Computed values

At the PBEsol level, beta-Ga₂Se₃ (under biaxial strain of +1.6% in the (001) plane, other dimensions fixed) shows a min. optical phonon freq. at Γ (imag. as negative) of 50.73 cm⁻¹.
According to r2SCAN, ZrAlC2 (P4/mmm) has a calculated energy band gap of 0.00 eV.
At the HSE06 level, zircon-type ScVO₄ (I4₁/amd) shows a calculated minimum vertical band gap of 4.252 eV. In experiments on it, the optical gap is 3.49 eV (77 K, lowest band of the luminescence excitation spectrum).
At the BEEF-vdW level, ZnGa₃N₄ (P4̄3m) shows a volume of 12.1 Å³ per atom.
At the ωB97X level, ilmenite-type MnNiO₃ (R3̄) (-3% isotropic strain within the (0001) plane) shows a maximum local spin moment of 2.797 Bohr magnetons. In experiments on unstrained MnNiO3 (R-3), the ordered moment is 2.2 μB (for Mn, neutron diffraction).
At the PET-OMat-S (machine-learned potential) level, LaAgGa₂Al (I4̄m2) shows a single-crystal elastic constant C44 of 51.01 GPa, a ν_VRH of 0.254, a polycrystalline longitudinal sound velocity of 4.477 km s⁻¹, a speed of sound (shear waves, polycrystal) of 2.571 km s⁻¹ and a θ_D from the mean sound velocity of 309.1 K.
At the MACE-MPA-0 (machine-learned potential) level, scheelite-type CaMoO₄ (I4₁/a) (under biaxial strain of +3% in the (110) plane, other dimensions fixed) shows a strain energy E_s of 11.30 meV/atom and an avg. in-plane stress (+ = tension) of 3.999 GPa.
At the r2SCAN level, Ge₃Se (Cmcm) shows a min. optical phonon freq. at Γ (imag. as negative) of 37.87 cm⁻¹.
At the PBEsol level, Fe₅Ge (C2/m) shows a calculated energy band gap of 0.00 eV.
According to PBEsol+D4, cubic CeO₂ (+1.5% [001]/[110] shear strain) has a strain energy E_s of 0.569 meV/atom and a σ_shear of 0.935 GPa.
At the r2SCAN level, Si7C (Pmm2) (-0.8% uniaxial strain along [100]) shows a unit-cell edge length a of 3.606 angstrom, a lattice constant b of 7.358 angstrom, a cell length c of 5.179 angstrom, a volumetric mass density of 2.521 g/cm^3, a nearest-neighbor distance averaged over all atoms of 2.135 angstrom and a shortest Si–X distance (X in the first shell) of 1.936 angstrom.
According to PBEsol, BaMg₂O₃ (P3̄m1) has a heat of formation of -2.40 eV atom⁻¹.
At the Stillinger-Weber (force field) level, Cd₂Hg₃STe₄ (Cm) (uniaxially strained by -0.8% along [010]) shows a volume of 31.7 Å³ per atom.
At the LDA level, Hf₂VC₂ (R3̄m) shows a density of states within about 0.2 eV of the Fermi energy of 0.597 states/eV per atom.
According to HSE06, LaPdMnGe₂ (I4̄m2) (at 10 gigapascals) (remark: doubtful) has a min. optical phonon freq. at Γ (imag. as negative) of 95.84 cm⁻¹.
According to r2SCAN, K₄ZnSb₂ (R3̄m) (+2% isotropic strain within the (101̄0) plane) (remark: doubtful) has a mean electronic dielectric constant ε_∞ of 4.677 and a n_∞ (orientational average) of 2.163.
At the SCAN level, LaTaNbCu₂ (I4̄m2) shows a density of states within about 0.2 eV of the Fermi energy of 1.234 states/eV per atom.
At the rMS-RPBEl level, Y₃Ga (P4/mmm) shows a density of states within about 0.2 eV of the Fermi energy of 1.098 states/eV per atom and an average Fermi velocity of 2.440 10⁵ m/s.
At the r2SCAN level, 2H-YCuO₂ (+1.6% isotropic strain within the (101̄0) plane) shows a cell length c of 11.55 angstrom, a volumetric mass density of 4.901 g/cm^3, a nearest-neighbor distance averaged over all atoms of 1.947 angstrom, a shortest Y–X distance (X in the first shell) of 2.281 angstrom, a distance from Y to its farthest first-shell neighbor of 2.304 angstrom and an out-of-plane strain normal to (101̄0) of -1.346 %. Measurements on unstrained YCuO2 (P63/mmc) find a = 3.522, c = 11.42 Å (powder).
According to PBEsol, Pb₂MgSnSe₄ (P2/m) (uniaxially strained by +2.25% along [010]) has a strain energy E_s of 2.424 meV/atom and an applied uniaxial stress (σ > 0 for tension) of 1.337 GPa.
At the PBEsol level, Mg3BN3 (P4/mmm) (at 12 GPa) shows a volume of 9.8 Å³ per atom. As measured, Mg3BN3 (P63/mmc) at ambient pressure has a volume of 12.46 Å³/atom (diffraction).
At the PET-OMat-S+D3(BJ) (machine-learned potential) level, ZnGa₂SeS₃ (Cm) shows a heat of formation of -0.77 eV atom⁻¹.
According to r2SCAN, In₂P₂S₂TeSe₅ (P1) has a volumetric mass density of 4.189 g/cm^3, a nearest-neighbor distance averaged over all atoms of 2.236 angstrom, a unit-cell edge length a of 6.413 angstrom, a lattice constant b of 6.423 angstrom, a cell length c of 8.496 angstrom and an average distance from Se to the nearest atom of 2.217 angstrom.
According to r2SCAN, CaCdC₄N₄S₄ (C2) (remark: doubtful: two programs disagree under PBEsol) has a reciprocal of the direction-averaged inverse hole effective mass of 4.278 m_0.
According to r2SCAN, Zn4AuCu (P4/mmm) has a volumetric mass density of 10.30 g/cm^3, a nearest-neighbor distance averaged over all atoms of 2.618 angstrom, a unit-cell edge length a of 3.147 angstrom, a cell length c of 8.495 angstrom and a Zn-site bond length averaged over the 12 nearest neighbours of 2.755 angstrom.
At the HSE06 level, Co₄P₄SeS₃ (R3) shows a calculated energy band gap of 1.96 eV.
According to r2SCAN, Sr₂SeS₅ (P1) has an average distance from S to the nearest atom of 2.139 angstrom.
At the HSE12s level, Cd₂Zn₅Te₇ (R3m) shows a calculated minimum vertical band gap of 1.895 eV.
According to HSE06, ZnAg₅ (P4/mmm) (remark: doubtful: it includes the strain energy of another functional's geometry) has a heat of formation of -0.02 eV atom⁻¹.
According to GFN1-xTB (tight binding), SiGe (P3̄m1) has a volume of 23.1 Å³ per atom.
At the r2SCAN level, Mg₂SiO₄ (Cmc2₁) shows a distance from Si to its farthest first-shell neighbor of 1.878 angstrom.
At the HSE06 level, YTlSTe (R3m) shows a min. optical phonon freq. at Γ (imag. as negative) of 45.22 cm⁻¹.